According to HSE06 hybrid DFT, Zn6ScTi2O4N5 (Cmc21, #36) has an E_form of -1.33 eV atom⁻¹. At the r2SCAN meta-GGA level, IrGa (P213, #198) shows an E_form of -0.42 eV atom⁻¹. Experimentally, IrGa (Pm-3m) has a formation enthalpy of -86.6 kJ/mol (298 K, direct synthesis calorimetry). At the r2SCAN meta-GGA level, Zr2AuN (P63/mmc, #194) shows an E_form of -1.20 eV atom⁻¹. At the r2SCAN+U level, NiCr2O4 (nickel chromite) (P43212, #96) shows an E_form of -2.03 eV atom⁻¹. When NiCr2O4 (cubic, Fd-3m) is measured, the formation enthalpy is -1375.7 kJ/mol (298 K). According to r2SCAN+U, Ag2MoO5 (P-1, #2) has an E_form of -1.03 eV atom⁻¹. At the r2SCAN+rVV10 level, KIn(SH)4 (I-4, #82) shows an E_form of -0.57 eV atom⁻¹. According to HSE06 hybrid DFT, KCu2PO4 (I4/mcm) has an E_form of -1.67 eV atom⁻¹. At the r2SCAN+U level, YCuO2 (P21/m, #11) shows an E_form of -2.62 eV atom⁻¹.